First-principles data

Calculations on rhombohedral CuPd₂Sn₄ (space group R-3m) with DFT (PBEsol) yield a K0 of 96 GPa.
With HSEsol, we obtain for monoclinic As₂BIn₄PSb₂ (space group Cm) (remark: doubtful) an electron band mass of 0.05 m₀.
With HSE06 hybrid DFT, we obtain for tetragonal GaLiMgZn₂ (space group I-4m2) a mean atomic volume of 19.4 Å^3/atom.
Calculations on tetragonal ordered Cs₀.₅Na₀.₅MgSb₀.₇₅As₀.₂₅ (space group I4mm) with optPBE-vdW yield a computed bandgap of 0.60 eV.
Calculations on Mg2AgGaTe4 (space group I-42m) (+4.5% uniaxial strain along [001]) with DFT (PBEsol) (remark: without LO-TO splitting) yield a highest Γ-point phonon frequency of 262 1/cm.
Calculations on rhombohedral AsB₅P₂Sb₂ (space group R3m) with r2SCAN meta-GGA yield a lowest zone-center optical phonon frequency (negative if imaginary) of 77.68 1/cm, a lattice thermal conductivity (κxx + κyy + κzz)/3 at room temperature of 149.4 W/m-K, a lattice thermal conductivity perpendicular to the c axis at room temperature of 196.9 W/m-K and a mean κ_lat of the monoisotopic crystal at room temperature of 172.2 W/m-K.
With HSE06 hybrid DFT, we obtain for orthorhombic AlAsGa₆Sb₆ (space group Imm2) (uniaxial strain ε = -0.5% along [100]) a computed direct band gap of 0.884 eV, a strain energy of 0.207 meV per atom and an applied uniaxial stress (σ > 0 for tension) of -0.476 GPa.
Calculations on tetragonal Al₂GaN₃ (space group I4/mmm) (biaxial ε∥ = -0.8%, (001) plane) with LDA+SOC yield a computed bandgap of 2.50 eV. In the lab, Al2GaN3 (alloy, P63mc) shows a band gap of 4.87 eV (film, optical transmittance and reflectance).
Calculations on orthorhombic AgIrNbPt (space group Pmmm) (constrained to the NbIrRhPt lattice) with PBEsol+SOC yield a computed bandgap of 0.00 eV.
Calculations on hexagonal H₃PdRb (space group P6₃/mmc) with HSE06 hybrid DFT (remark: without LO-TO splitting) yield a highest Γ-point phonon frequency of 1451 1/cm.
Calculations on monoclinic ordered InTe₀.₅Se₀.₅ (space group Cm) (uniaxial strain ε = +1% along [010]) with HSE06+D3 yield a mean atomic volume of 31.3 Å^3/atom.
With PET-OMat-S (machine-learned potential), we obtain for Ba2CaWO6 (space group C2/m) (+2% uniaxial strain along [001]) a strain energy of 2.702 meV per atom and an applied uniaxial stress (σ > 0 for tension) of 2.821 GPa.
Calculations on fluorite-type Cl₂Sr (biaxial ε∥ = -1.5%, (001) plane) with HSE06@PBE yield a computed bandgap of 6.69 eV. Experiment gives unstrained Cl2Sr (Fm-3m) a band gap of 7.5 eV (Cl K and L2).
Calculations on tetragonal GaH₅K₂ (space group P4/mmm) with vdW-DF3-opt1 yield a computed direct band gap of 1.371 eV.
Calculations on monoclinic ordered AgBS₀.₅TeSe₀.₅ (space group C2) with revTPSS yield a computed bandgap of 0.81 eV.
With DFT-LDA, we obtain for monoclinic ordered Ga₂Te₂.₅Se₀.₅ (space group Cm) (remark: doubtful: the gap is so narrow that the bands may be crossed or inverted) a computed bandgap of 0.05 eV.
With DFT (PBEsol), we obtain for BaCuGa2 (space group R-3m) an E_form of -0.33 eV/atom.
Calculations on NiAs-type BaO (space group P6₃/mmc) with SG4 (remark: without LO-TO splitting) yield a highest Γ-point phonon frequency of 425 1/cm. Experiment gives BaO (Fm-3m) a highest zone-centre phonon of 146 cm⁻¹ (infrared TO mode).
Calculations on orthorhombic BaFeO₅Sr₂ (space group Immm) with optB86b-vdW+U yield a total magnetic moment per atom of 0.44 μB/atom.
With SCAN+rVV10, we obtain for SrCaO2 (space group P4/mmm) (on the lattice of CaCdO2) a computed bandgap of 3.41 eV.
Calculations on MgTiNi2 (space group Fm-3m) (on the lattice of MgZrNi2) with r²SCAN-L yield a computed bandgap of 0.00 eV.
With LC-ωPBE, we obtain for NaLi2MoF6 (space group R-3) a lowest zone-center optical phonon frequency (negative if imaginary) of 111.0 1/cm.
Calculations on triclinic Ag₂GaSScSe₃ (space group P1) with HSE06 hybrid DFT yield a computed bandgap of 2.48 eV.
With WC, we obtain for tetragonal C₂Mg (space group P4₂/mnm) (biaxial ε∥ = +0.5%, (001) plane) a computed direct band gap of 3.007 eV.
With DFT (PBEsol), we obtain for cubic C₄NbV₃ (space group Pm-3m) an E_form of -0.49 eV/atom.
With r²SCAN+SOC, we obtain for orthorhombic PtSi (space group Pnma) (uniaxial strain ε = -2% along [001]) a mean atomic volume of 14.9 Å^3/atom. Measurements on unstrained PtSi (Pnma) find a volume of 14.79 Å³/atom (diffraction).
With SCAN, we obtain for Y3IrNi2Al3 (space group P-62m) (remark: doubtful: it includes the strain energy of another functional's geometry) an E_form of -0.78 eV/atom.
With r2SCAN meta-GGA, we obtain for rhombohedral AuCs₃K₂Sb₂ (space group R-3m) (biaxial ε∥ = +2.4%, (0001) plane) a mean atomic volume of 43.2 Å^3/atom.
Calculations on monoclinic S₅V₂ (space group P2₁/m) with HSE06+D3(BJ) yield a computed bandgap of 0.36 eV.
With optB88-vdW, we obtain for rhombohedral FeInRu₂ (space group R-3m) (remark: doubtful: it includes the strain energy of another functional's geometry) an E_form of 0.23 eV/atom.
Calculations on cubic LiRb₂Sb (space group F-43m) with r2SCAN meta-GGA yield a mean atomic volume of 34.3 Å^3/atom.
Calculations on LaSi2 (space group I41/amd) (on the lattice of YSi2) with r2SCAN meta-GGA yield a computed bandgap of 0.00 eV. Experimentally, unstrained LaSi2 (I41/amd) has a band gap of 0 eV (a metal, no gap).